Calculations on Sr4Ga2Al (space group R-3m, #166) with SevenNet-0 (machine-learned potential) yield a lowest optical phonon at the zone centre (negative if imaginary) of -30.57 cm⁻¹. With DFT-PBEsol, we obtain for Bi8PdRh3 (space group C2/m) a bulk modulus of 61 GPa. Calculations on niobium monosulfide (NbS) (space group P6_3/mmc, #194) (started as wurtzite) with DFT-PBEsol yield a mean Fermi velocity of 3.693 10⁵ m/s, a Drude plasma energy (mean over directions) of 5.743 eV, a Drude plasma energy (in the basal plane) of 4.802 eV, a Drude plasma energy (along c) of 7.269 eV, a resistivity times mean free path, ρλ (mean over directions) of 7.800 10⁻¹⁶ Ω m² and a resistivity times mean free path, ρλ (in the basal plane) of 10.12 10⁻¹⁶ Ω m². With SG4, we obtain for BaNiSn3 (space group I4mm) a density of states within about 0.2 eV of the Fermi level of 0.358 states/eV per atom. Calculations on Ga4BP5 (space group R3m) with evGW0@PBEsol yield a computed band gap of 1.54 eV. Calculations on ordered Cd0.25Zn0.75O (space group Amm2, #38) with DFT-PBEsol yield a bulk modulus of 120 GPa. With DFT-PBEsol, we obtain for HfPtAgCu (space group I-4m2) (on the lattice of HfPtPdCu) a mean distance to the nearest neighbour of 2.763 Å and a mean distance from the Ag site to its 12 nearest neighbours of 2.774 Å. Calculations on Rb2NaInBr4 (space group P2/m, #10) with RS-DDH yield a computed band gap of 4.74 eV. Calculations on ordered Mg0.2Cd0.8Se0.2Te0.8 (space group Imm2, #44) with LAK (remark: doubtful: it includes the strain energy of another functional's geometry) yield a formation energy of -0.74 eV per atom. With DFT (r2SCAN), we obtain for SrNiSeO6 (space group P312, #149) (remark: without LO-TO splitting) a highest zone-center phonon of 723 cm⁻¹. Calculations on SrCa2Ga4 (space group Immm, #71) with hybrid DFT (HSE06) yield a formation energy of -0.48 eV per atom. Calculations on Cu2ZnSiS2Se2 (space group C2, #5) with DFT-PBEsol (remark: without LO-TO splitting) yield a highest zone-center phonon of 473 cm⁻¹. Calculations on SnHg4Se2Te3 (space group Cm, #8) with DFT-PBEsol yield a mean distance from the Hg site to its 6 nearest neighbours of 3.117 Å. With r²SCAN+D3(BJ)-ATM, we obtain for LaGaOS2 (space group Pca2_1, #29) an electron effective mass of 1.43 electron masses. With optPBE-vdW, we obtain for AgHg2BSe4 (space group I-4, #82) a computed band gap of 0.00 eV. Calculations on BiTeF (space group P63mc) with DFT (LDA) yield a mean electronic relative permittivity of 9.468 and a long-wavelength refractive index (mean over directions) of 3.077. With WC, we obtain for Cs2SrH4 (space group I4/mmm, #139) an elastic Debye temperature of 204.3 K. With DFT (r2SCAN), we obtain for RhPd2In3 (space group P4/mmm, #123) a resistivity times mean free path, ρλ (along c) of 12.48 10⁻¹⁶ Ω m². With PET-OMat-S (machine-learned potential), we obtain for Ni5InP (space group P4/mmm, #123) a bulk modulus of 172 GPa. Calculations on Mg5CdTe3Se3 (space group Pmm2, #25) with DFT-PBEsol yield a formation energy of -0.90 eV per atom. Calculations on scheelite-type barium molybdate with PET-OMAD-S (machine-learned potential) yield a volume of 16.5 Å³ per atom. In the lab, it shows a volume of 16.67 Å³/atom (298 K, diffraction). Calculations on WRuNi2 (space group I-4m2, #119) with LAK yield a formation energy of 0.04 eV per atom. Calculations on Au2SiS3 (space group Cc, #9) with DFT-PBEsol yield a static dielectric constant of 11.7. With r²SCAN+D3(BJ), we obtain for BiTeS2 (space group C2) (remark: doubtful) an electron effective mass of 0.36 electron masses. With PET-OMat-S (machine-learned potential), we obtain for ordered Mg0.2Cd0.2Hg0.6Se (space group R3m, #160) an elastic constant C44 of 12.85 GPa, a Poisson's ratio (Hill average) of 0.343, a longitudinal speed of sound in a polycrystal of 3.145 km/s, a transverse speed of sound in a polycrystal of 1.537 km/s and an elastic Debye temperature of 165.8 K. Calculations on LiSc2In (space group Cmcm, #63) with hybrid DFT (HSE06) yield an elastic Debye temperature of 357.3 K. With MS-B86bl, we obtain for ordered KBa0.5Sr0.5I3 (space group C2/m, #12) a volume of 51.2 Å³ per atom. With AM05, we obtain for MgAl2TiO6 (space group R3, #146) (remark: doubtful: it includes the strain energy of another functional's geometry) a formation energy of -2.98 eV per atom. With PBEsol+SOC, we obtain for Sr2Ag2CoO2S2 (space group I4/mmm) a density of states within about 0.2 eV of the Fermi level of 0.445 states/eV per atom, a largest spin moment on one atom of 1.942 μB and a largest orbital moment on one atom, in size of 0.103 μB. Calculations on NiSnO2 (space group P6_3/mmc, #194) with DFT (r2SCAN) (remark: not the ground state) yield a magnetic moment of 0.46 μB per atom. Calculations on NaHf2N3 (space group P-3m1, #164) (+0.5% biaxial strain in the (0001) plane) with BLYP yield a lowest optical phonon at the zone centre (negative if imaginary) of 58.25 cm⁻¹. Calculations on CaAu5 (space group F-43m, #216) with DFT (LDA) yield a volume of 18.6 Å³ per atom.